{"formula": "Co₂La₂Mg₃", "sg": "C2/m", "case": "(100) slab, slab thickness = 14.9 Å", "xc": "r2SCAN", "work function [eV]": 2.97}
{"formula": "InBi", "sg": "P4/nmm", "case": "P substituting for Bi, 1 in 16", "xc": "PBEsol", "density of states within about 0.4 eV of the Fermi level [states/eV per atom]": 0.354}
{"formula": "CuAuRh₂Sc₄", "sg": "R3̄m", "xc": "EV93", "density of states within about 0.4 eV of the Fermi level [states/eV per atom]": 0.642}
{"formula": "ScHfRhCo", "sg": "F-43m", "case": "Au substituting for Rh, 1 in 8", "xc": "PBEsol", "density of states within about 0.4 eV of the Fermi level [states/eV per atom]": 0.736, "spin polarisation near the Fermi level [%]": 2.11, "net spin moment of the cell [μB]": 4.3, "largest spin moment on one atom [μB]": 0.647}
{"formula": "Zn₂MgO₃", "sg": "Pmn2₁", "case": "(010) slab, slab thickness = 9.6 Å", "xc": "r2SCAN", "surface energy [J/m2]": 1.50}
{"formula": "AlZn₃Sc₄", "sg": "R3̄m", "case": "point defect V_Sc× (14-fold site), 32-atom supercell", "xc": "PBEsol", "density of states within about 0.4 eV of the Fermi level [states/eV per atom]": 0.785}
{"formula": "VCr5", "sg": "Cmmm", "case": "(010) surface, 12.0 Å film", "xc": "r2SCAN+rVV10", "remark": "doubtful: it includes the strain energy of another functional's geometry", "surface energy [J/m2]": 3.81}
{"formula": "CoFeSi", "case": "(010)-oriented film, ~7 Å thick, outermost Co replaced by Hf", "xc": "PBEsol", "net moment [μB/atom]": 0.50}
{"formula": "AgAu₆V", "sg": "P4/mmm", "case": "point defect Vac_Au× (next to 4 Ag and 8 Au), 32-atom supercell", "xc": "r2SCAN", "density of states within about 0.4 eV of the Fermi level [states/eV per atom]": 0.517, "net spin moment of the cell [μB]": 0.000, "largest spin moment on one atom [μB]": 2.695}
{"formula": "TaKS₅", "sg": "P2₁/c", "xc": "r2SCAN", "lattice constant a [Å]": 15.39, "lattice constant b [Å]": 6.466, "lattice constant c [Å]": 15.61}
{"formula": "InRh₂Ba", "sg": "R3̄m", "case": "(101̄0) slab, slab thickness = 4.0 Å", "xc": "PBEsol", "work function [eV]": 3.19}
{"formula": "CoPt2Ni4", "sg": "R3m", "xc": "EAM (force field)", "elastic constant C44 [GPa]": 57.73, "Poisson's ratio (Hill average)": 0.350, "longitudinal speed of sound in a polycrystal [km/s]": 4.424, "transverse speed of sound in a polycrystal [km/s]": 2.125, "elastic Debye temperature [K]": 310.6}
{"formula": "Mo₂SSe₃", "case": "2D sheet", "xc": "HISS+SOC", "remark": "doubtful", "ionization energy [eV]": 6.13}
{"formula": "Ta₂Si", "sg": "I4/mcm", "case": "point defect Ni_Ta, 1 of 16 replaced", "xc": "r2SCAN", "lattice constant a [Å]": 6.140, "lattice constant c [Å]": 5.023, "mean distance from the doped site to its 15 nearest neighbours [Å]": 2.987, "change in volume per atom [%]": -1.421}
{"formula": "Hg₃Cd₃S₂Te₄", "sg": "Pm", "case": "point defect Se_Te (site 2 of 4), 1 of 8 replaced", "xc": "HSE06", "theoretical widest gap near the Fermi level [eV]": 0.334, "theoretical gap between filled and empty levels [eV]": 0.334}
{"formula": "ScHf4In5", "sg": "P4/mmm", "xc": "MS-B86bl", "density of states within about 0.4 eV of the Fermi level [states/eV per atom]": 0.680}
{"formula": "In₆Y₂La", "sg": "P6/mmm", "case": "(101̄0) slab, slab thickness = 7.4 Å", "xc": "MS-PBEl", "work function [eV]": 4.04}
{"formula": "Ir2Rh9Pt", "sg": "P4/mmm", "case": "neutral Rh vacancy (site 4 of 4), 48-atom cell", "xc": "r2SCAN+SOC", "density of states within about 0.4 eV of the Fermi level [states/eV per atom]": 1.242}
{"formula": "Ag2Cu3", "sg": "P4/mmm", "case": "(100) surface, 9.8 Å film", "xc": "HSE06", "work function [eV]": 3.97}
{"formula": "Zn₃Mg₂S₄Se", "sg": "I4̄m2", "case": "point defect P_S (next to 4 Zn), 1 of 12 replaced", "xc": "r2SCAN+D3(BJ)-ATM", "substitution energy [eV]": 2.80}
{"formula": "Al₂PAs", "sg": "Pca2₁", "case": "point defect V_Al× (next to 3 As and 1 P), 32-atom supercell, referenced to the pure elements", "xc": "r2SCAN", "defect formation energy [eV]": 3.56}
{"formula": "AlB2-type YB2", "sg": "P6/mmm", "lab value": "volume = 12.12 Å³/atom (diffraction)", "xc": "vdW-DF-C09", "volume [Å³/atom]": 11.9}
{"formula": "MnCuBaSe₃", "sg": "Cmcm", "case": "point defect Mn_Cu×, 36-atom supercell", "xc": "PBEsol", "mean outward shift of the defect site's first shell of neighbours [Å]": 0.019, "largest shift of a host atom [Å]": 0.108}
{"formula": "Zr2Sn3S5Se5", "sg": "P3m1", "case": "Br substituting for S (site 3 of 5), 1 in 15", "xc": "PBE0-1/3", "theoretical gap between filled and empty levels [eV]": 0.000}